formula; space group; functional; remark; result; measured
rhombohedral KGeP; R3m, rhombohedral; r2SCAN+rVV10; -; "hole mass in the heaviest direction 2.41 mₑ; holes' distance to the next band at their edge 0.92 eV; electrons' least distance to the next band, among the states near their edge 1.07 eV; holes' least distance to the next band, among the states near their edge 0.82 eV; mean mass of the heavier carrier 0.43 mₑ; contrast between the electrons' and the holes' directions 30.2"; -
tetragonal BeGa2Se4; I-42m, tetragonal; r2SCAN; -; "hole mass in the heaviest direction 0.73 mₑ; holes' distance to the next band at their edge 0.00 eV; electrons' least distance to the next band, among the states near their edge 1.19 eV; holes' least distance to the next band, among the states near their edge 0.00 eV; distance from the electrons' edge to the other spin's 0.00 eV; distance from the holes' edge to the other spin's 0.00 eV"; -
rhombohedral Sr2BiSbO6; R-3, rhombohedral; r2SCAN; -; "hole mass in the heaviest direction 1.20 mₑ; holes' distance to the next band at their edge 1.22 eV; electrons' least distance to the next band, among the states near their edge 1.56 eV; holes' least distance to the next band, among the states near their edge 1.16 eV"; -
monoclinic Pb2HgO2Cl2; C2/m, monoclinic; r2SCAN+rVV10; -; "hole mass in the heaviest direction 1.29 mₑ; holes' distance to the next band at their edge 1.13 eV; electrons' least distance to the next band, among the states near their edge 0.70 eV; holes' least distance to the next band, among the states near their edge 0.79 eV; mean electron mass within the layers 0.45 mₑ"; -
rhombohedral K3Na3H2Te2; R-3m, rhombohedral; r2SCAN; -; "hole mass in the heaviest direction 1.56 mₑ; holes' distance to the next band at their edge 0.17 eV; electrons' least distance to the next band, among the states near their edge 0.00 eV; holes' least distance to the next band, among the states near their edge 0.04 eV; complexity factor of the holes 3.0"; -
monoclinic PbV2O6; C2/m, monoclinic; r2SCAN; -; "hole mass in the heaviest direction 11.38 mₑ; holes' distance to the next band at their edge 1.25 eV; electrons' least distance to the next band, among the states near their edge 0.05 eV; holes' least distance to the next band, among the states near their edge 0.97 eV; complexity factor of the electrons 1.9"; -
orthorhombic CsKAsP2; Fmmm, orthorhombic; r2SCAN; -; "hole mass in the heaviest direction 1.162 mₑ; holes' distance to the next band at their edge 1.04 eV; complexity factor of the electrons 2.8"; -
Pb2Sn2S3I2; P-3m1; r2SCAN+rVV10; -; "hole mass in the heaviest direction 0.31 mₑ; holes' distance to the next band at their edge 0.81 eV; electrons' least distance to the next band, among the states near their edge 0.78 eV; holes' least distance to the next band, among the states near their edge 0.59 eV; mean hole mass within the layers 0.16 mₑ"; -
triclinic NbSeS2; P-1, triclinic; r2SCAN+rVV10; -; "hole mass in the heaviest direction 5.80 mₑ; holes' distance to the next band at their edge 0.80 eV; electrons' least distance to the next band, among the states near their edge 0.06 eV; holes' least distance to the next band, among the states near their edge 0.35 eV; distance from the electrons' edge to the other spin's 0.00 eV; distance from the holes' edge to the other spin's 0.00 eV"; -
tetragonal AgZn2GaTe4; I-42m, tetragonal; r2SCAN+rVV10; -; "hole mass in the heaviest direction 0.53 mₑ; holes' distance to the next band at their edge 0.04 eV; electrons' least distance to the next band, among the states near their edge 1.01 eV; holes' least distance to the next band, among the states near their edge 0.00 eV; distance from the electrons' edge to the other spin's 0.00 eV; distance from the holes' edge to the other spin's 0.00 eV"; -
half-Heusler LiZnSb; -; r2SCAN; -; "hole mass in the heaviest direction 0.23 mₑ; holes' distance to the next band at their edge 0.00 eV; electrons' least distance to the next band, among the states near their edge 1.88 eV; holes' least distance to the next band, among the states near their edge 0.00 eV; distance from the electrons' edge to the other spin's 0.00 eV; distance from the holes' edge to the other spin's 0.00 eV"; -
ilmenite-type ZnGeO3; -; r2SCAN; -; "hole mass in the heaviest direction 4.61 mₑ; holes' distance to the next band at their edge 0.33 eV; electrons' least distance to the next band, among the states near their edge 3.65 eV; holes' least distance to the next band, among the states near their edge 0.00 eV"; -
rhombohedral Ba2ThPoO6; R-3, rhombohedral; r2SCAN; -; "hole mass in the heaviest direction 0.66 mₑ; holes' distance to the next band at their edge 1.64 eV; electrons' least distance to the next band, among the states near their edge 0.26 eV; holes' least distance to the next band, among the states near their edge 1.53 eV; distance from the electrons' edge to the other spin's 0.00 eV; distance from the holes' edge to the other spin's 0.00 eV"; -
trigonal Cd2SeCl2; P-3m1, trigonal; r2SCAN+D4; or more; hole mass in the heaviest direction 50 mₑ; -
orthorhombic TlVO3; Pbcm, orthorhombic; r2SCAN+rVV10; -; "hole mass in the heaviest direction 11.3 mₑ; holes' distance to the next band at their edge 0.36 eV; electrons' least distance to the next band, among the states near their edge 0.00 eV; holes' least distance to the next band, among the states near their edge 0.00 eV; distance from the electrons' edge to the other spin's 0.00 eV; distance from the holes' edge to the other spin's 0.00 eV"; -
tetragonal CaLa2Te4; I-42d, tetragonal; r2SCAN+rVV10; -; "hole mass in the heaviest direction 2.53 mₑ; holes' distance to the next band at their edge 0.00 eV; electrons' least distance to the next band, among the states near their edge 0.05 eV; holes' least distance to the next band, among the states near their edge 0.00 eV"; -
orthorhombic KMnSb; Cmcm, orthorhombic; r2SCAN+rVV10; or more; hole mass in the heaviest direction 50 mₑ; -
monoclinic Cd3SbI3; Pm, monoclinic; r2SCAN+rVV10; -; "hole mass in the heaviest direction 2.36 mₑ; holes' distance to the next band at their edge 0.51 eV; electrons' least distance to the next band, among the states near their edge 0.48 eV; holes' least distance to the next band, among the states near their edge 0.42 eV; greatest mass of either carrier in any direction 2.36 mₑ; greater of the two carriers' density-of-states masses 0.76 mₑ"; -
cubic CsSnBr3; -; r2SCAN+rVV10; -; "hole mass in the heaviest direction 0.05 mₑ; holes' distance to the next band at their edge 3.00 eV; electrons' least distance to the next band, among the states near their edge 0.00 eV; holes' least distance to the next band, among the states near their edge 3.00 eV; greatest mass of either carrier in any direction 0.27 mₑ"; -
monoclinic LaMg2I7; C2/m, monoclinic; a calculation of effective masses (r2SCAN on HSE06+D3's structure, without spin-orbit coupling); -; "hole mass in the heaviest direction 2.85 mₑ; holes' distance to the next band at their edge 0.21 eV; electrons' least distance to the next band, among the states near their edge 0.17 eV; holes' least distance to the next band, among the states near their edge 0.11 eV; distance from the electrons' edge to the other spin's 0.00 eV; distance from the holes' edge to the other spin's 0.00 eV"; -
β-BiI; C2/m, monoclinic; r2SCAN+rVV10; -; "hole mass in the heaviest direction 10.49 mₑ; holes' distance to the next band at their edge 0.50 eV; electrons' least distance to the next band, among the states near their edge 0.33 eV; holes' least distance to the next band, among the states near their edge 0.31 eV; mean mass of the heavier carrier 0.78 mₑ"; -
tetragonal CdAs2; I4122, tetragonal; r2SCAN+rVV10; -; "hole mass in the heaviest direction 0.63 mₑ; holes' distance to the next band at their edge 0.50 eV; electrons' least distance to the next band, among the states near their edge 1.91 eV; holes' least distance to the next band, among the states near their edge 0.41 eV; mean mass of the heavier carrier 0.44 mₑ; contrast between the electrons' and the holes' directions 1.8"; hole mass = 0.094 m_e (along c, cyclotron resonance)
hexagonal SrBe3O4; P-62c, hexagonal; r2SCAN; -; "hole mass in the heaviest direction 3.23 mₑ; holes' distance to the next band at their edge 0.00 eV; electrons' least distance to the next band, among the states near their edge 0.57 eV; holes' least distance to the next band, among the states near their edge 0.00 eV"; -
AgMgInBr6; P312; r2SCAN; -; "hole mass in the heaviest direction 1.78 mₑ; holes' distance to the next band at their edge 0.39 eV; electrons' least distance to the next band, among the states near their edge 2.18 eV; holes' least distance to the next band, among the states near their edge 0.00 eV; mean hole mass within the layers in r2SCAN 1.78 mₑ"; -